DFT results

| Compound | Symmetry | Theory | Remark | Result | observed |
|---|---|---|---|---|---|
| YNi₂Ga | P6₃/mmc | DFT (r2SCAN) | - | incompressibility 102 GPa | - |
| LiAg₂PS₄ | I-42m | hybrid DFT (HSE06) | - | calculated E_gap 2.77 eV | - |
| SrGeIrO6 | P312 | hybrid DFT (HSE06) | - | mean atomic volume 13.4 Å3/atom | - |
| AlWF₆ | C2/m | r²SCAN+U | - | mean atomic volume 12.5 Å3/atom | - |
| NaPd₂O₄ | R-3m | DFT (r2SCAN) | the magnetic order is undecided | magnetic moment 0.14 Bohr magnetons per atom | - |
| Li3AlP2 | Ibam | DFT (PBE) | - | ΔEf -0.76 eV/atom | - |
| CsYbCl₃ | Pm-3m | r²SCAN+rVV10 | - | mean atomic volume 30.8 Å3/atom | - |
| Li₂SrCaH₆ | Fm-3m | DD-RSH-CAM with spin-orbit coupling | - | calculated DD-RSH-CAM direct–fundamental gap difference Eg,dir − Eg 0.00 eV | - |
| Li₂In₃ | I4/mmm | DFT (r2SCAN) | - | mass per unit volume 5.59 g/cc; cohesive energy 2.33 eV/atom; DOS at EF 0.335 per eV per atom | - |
| eta-Mo₆Ni₆C | - | DFT (r2SCAN) | - | ΔEf -0.08 eV/atom | - |
| LiAlSiO₄ | Pc | DFT (r2SCAN) | - | mean atomic volume 11.5 Å3/atom | LiAlSiO4 (Pna21): volume = 11.54 Å³/atom (diffraction) |
| perovskite lutetium chromite | - | a study of an altermagnet's splitting in HSE06 (with r²SCAN+U's k-mesh correction) | - | HSE06 mean altermagnetic band splitting 0.022 eV | - |
| MgHfH₆ | R3 | DFT (r2SCAN) | - | mass per unit volume 6.37 g/cc; formation energy with respect to competing phases 93 meV/atom; cohesive energy 2.97 eV/atom | - |
| alpha-gallium germanium telluride | - | DFT (r2SCAN) | - | calculated E_gap 0.61 eV | - |
| ZrP₂S₆ | P4₂/m | r²SCAN+rVV10 | - | magnetic moment 0.00 Bohr magnetons per atom | - |
| Lu₉Ir₂Pb₈ | P422 | a learned potential, which relaxed it where DFT didn't | - | MLIP-optimized volume 26.63 Å3/atom; formation energy after relaxation with a machine-learned potential only -0.507 eV/atom; energy above hull after MLIP-only relaxation 92 meV/atom | - |